1T-VS2 in P-3m1 by r2SCAN+D3(BJ) => volume 16.8 A^3/atom
Pb₄CdS₃Se₂ in I4/mmm, +2.4% uniaxial strain along [001] by PBEsol => volume 26.4 A^3/atom
Fe₄Pt₆CoNi in P4/mmm by EAM (force field) => volume 12.8 A^3/atom
Nb₁₁W in Immm, at 20 GPa by HSE06 => volume 16.1 A^3/atom
ordered GaSb₀.₂₅P₀.₇₅ in P6₃mc by LDA => volume 21.8 A^3/atom
PtNb2S6 in C2/m, +2.4% biaxial strain in the (001) plane by rev-vdW-DF2 => volume 20.0 A^3/atom
YCuW2O8 in P-1 by SevenNet-l3i5 (machine-learned potential) => volume 13.6 A^3/atom [observed: YCuW2O8 (P1): volume = 12.59 Å³/atom (diffraction)]
Ti₂NbMoSi₄ in Pmmm by MACE-MPA-0 (machine-learned potential) => volume 14.7 A^3/atom
CrMnSb₂O₈ in Cmmm by PBEsol => volume 10.9 A^3/atom
ScInPbCl₆ in P312, +1.5% uniaxial strain along [0001] by MACE-MPA-0 (machine-learned potential) => volume 34.2 A^3/atom
MoGeO4 in I41md by PBEsol => volume 10.4 A^3/atom
cubic barium titanate by PET-OMat-S (machine-learned potential) => volume 13.1 A^3/atom [observed: volume = 12.86 Å³/atom (diffraction)]
Ba₂AgCuTe₂F₂ in P4̄m2 by HSE06 => volume 24.3 A^3/atom
CuIn3 in P63/mmc by PBEsol => volume 21.9 A^3/atom
Al₂Ga₂SnO₈ in C2/m by MACE-MPA-0 (machine-learned potential) => volume 11.6 A^3/atom
ordered Hf₀.₅Zr₀.₅V₃Ge₂ in Amm2 by PET-OMat-S (machine-learned potential) => volume 15.6 A^3/atom
PdPt₄Ni₃ in I4/mmm by r²SCAN => volume 13.7 A^3/atom
Ba₂TiSnO₆ in Fm3̄m by r2SCAN+rVV10 => volume 13.3 A^3/atom
C10H8N2S2 in P21/c, at 4 GPa by HSE06+D3 => volume 9.0 A^3/atom [observed: C10H8N2S2 (P21/c) at ambient pressure: volume = 10.94 Å³/atom (153 K, diffraction)]
ordered Ga₀.₂₅Al₀.₇₅P₀.₅As₀.₅ in Amm2, -1.6% biaxial strain in the (010) plane by r²SCAN => volume 21.2 A^3/atom
Al₃B₄P₅As₂ in Imm2, -1.5% biaxial strain in the (010) plane by PET-OMAD-S+D3(BJ) (machine-learned potential) => volume 14.9 A^3/atom
MoO₃ (molybdenum trioxide) in P6/mmm by MACE-MPA-0 (machine-learned potential) => volume 11.0 A^3/atom [observed: MoO3 (Pnma): volume = 12.69 Å³/atom (diffraction)]
LiNbS₃ in R3̄ by SCAN+rVV10 => volume 19.4 A^3/atom
W₄Ni₃ in P6/mmm by LDA => volume 13.0 A^3/atom